DFT results

According to r²SCAN, FeGa2 (I4/mmm, tetragonal) has an atomic volume of 13.4 Å^3/atom.
At the r2SCAN+rVV10 level, SnMoO4 (P213, cubic) shows an atomic volume of 15.6 Å^3/atom.
At the r²SCAN level, Sr3MnO4 (Pmmm, orthorhombic) shows an atomic volume of 15.2 Å^3/atom.
According to r²SCAN, rock-salt TiN has an atomic volume of 9.5 Å^3/atom. When it is measured, the volume is 9.51 Å³/atom (diffraction).